Formula & Space group & Case & measured & Method & Result \\
\hline
ZnInAsTe & Pmn21 & temperature: 300, mass of: In, mass: 65.4 & - & Boltzmann equation in the hybrid HSE06, with In's mass set to 65.4 & direction-averaged lattice thermal conductivity κ_lat at 300 K from the HSE06 phonon BTE with one element's atomic mass altered 10.68 W/mK; maximum directional κ_lat at T = 300 K from the phonon BTE with HSE06 force constants and an artificial mass for one element 11.89 W/mK; smallest principal value of the HSE06 BTE lattice thermal conductivity tensor at 300 K with the mass of one element artificially altered 10.04 W/mK; lattice thermal conductivity anisotropy ratio κ_max/κ_min at 300 K (BTE, HSE06, one element's mass changed) 1.18; average κL without isotope scattering at 300 K (HSE06 BTE, one element's mass modified) 10.90 W/mK; phonon ⟨Γ/ω⟩ at 300 K (HSE06, BTE, modified mass for one element) 1.04 % \\
Rb2GeS3 & C2/m & - & - & AMSET (on r²SCAN's bands) & electron mobility in the photodiode 3.7 cm2/V·s; hole drift mobility in the photodiode 0.9 cm2/V·s \\
Sc2RuAu & Fm-3m & - & - & r2SCAN meta-GGA & volume per atom 18 A^3/atom \\
chalcopyrite silver gallium selenide & I-42d & - & band gap = 1.83 eV & HSE06 hybrid DFT & calculated direct band gap 1.43 eV \\